DFT results

| formula | symmetry | system | theory | calculated smallest direct gap [eV] | experimental value |
|---|---|---|---|---|---|
| CuAu-ordered GaAlAs2 | P-4m2 | - | HSE06 | 1.696 | - |
| Ge$_{7}$Si$_{5}$ | Cm | (001)-plane biaxial strain: -2.4% | HSE06@PBE | 1.028 | - |
| BaMgTe$_{4}$ | P2$_{1}$/c | - | PBE0@PBE | 2.365 | - |
| OsSe$_{2}$ | Pnnm | - | GW (G₀W₀@PBE) | 0.569 | - |
| HgS | P6$_{3}$mc | P63mc configuration 2 prior to optimization | HSE06 | 0.415 | HgS (hexagonal, P3121): band gap 2.0 eV (300 K) |
| ordered In$_{0.5}$Ga$_{0.25}$Al$_{0.25}$N | P3m1 | - | WC | 0.184 | - |
| ordered YGa$_{0.5}$Al$_{0.5}$N$_{2}$ | P2/m | - | PBE0 | 2.901 | - |
| K$_{2}$NaCl$_{3}$ | P-3m1 | (0001)-plane biaxial strain: +2.4% | PBEsol | 4.669 | - |
| KNbSe$_{2}$ | P6$_{3}$/mmc | (0001)-plane biaxial strain: -1% | HSE06@PBE | 1.714 | - |
| AgTaS3 | R3c | - | PBE0@PBE | 2.599 | - |
| 1T-SnSe$_{2}$ | P-3m1 | - | PBE+D3(BJ) | 0.799 | smallest direct gap 1.62 eV (CdI2 type (C6), direct transition, optical absorption) |
| beta-GaS | P6$_{3}$/mmc | initial symmetry P63/mmc | GW (G₀W₀@PBE) | 2.930 | smallest direct gap 2.92 eV (modulated reflectance at room temperature) |
| alpha-Ge$_{3}$N$_{4}$ | - | (0001)-plane biaxial strain: -1.6% | PBEsol | 2.553 | - |
| GeSnO4 | P321 | - | rev-vdW-DF2 | 2.293 | - |
| ordered Mg$_{0.5}$Cd$_{0.5}$ZnSiO$_{4}$ | C2 | - | PBE0@PBE | 5.217 | - |
| PbSc$_{2}$TiO$_{6}$ | R32 | at 3 gigapascals | HSE06 | 2.929 | - |
| ZnSiN$_{2}$ | P3m1 | [0001] axis strained uniaxially by -1% | r²SCAN | 0.846 | - |
| InGa$_{3}$Al$_{2}$N$_{6}$ | P-4m2 | (110)-plane biaxial strain: -2.25% | r2SCAN+D3(BJ)-ATM | 1.986 | - |
| LaZnPO | P4/nmm | +1% biaxial strain in the (100) plane, other dimensions held | HSE06@PBE | 1.465 | unstrained LaZnPO (P4/nmm): band gap 1.5 eV (approximate) |
| ordered In$_{0.25}$Ga$_{0.75}$Te$_{0.25}$Se$_{0.75}$ | P3m1 | - | HSE06+D3(BJ) | 0.575 | - |
| PbPdF$_{4}$ | I4/mcm | - | r2SCAN0 | 4.318 | - |
| CuGaI$_{4}$ | I-4 | (001)-plane biaxial strain: +0.75% | HSEsol | 2.884 | - |
| Ge2SiN4 | P21/m | +3% biaxial strain in the (001) plane | LDA | 2.797 | - |
| ordered Ge$_{0.25}$Si$_{0.75}$O$_{2}$ | P3 | - | HSE06 | 6.496 | - |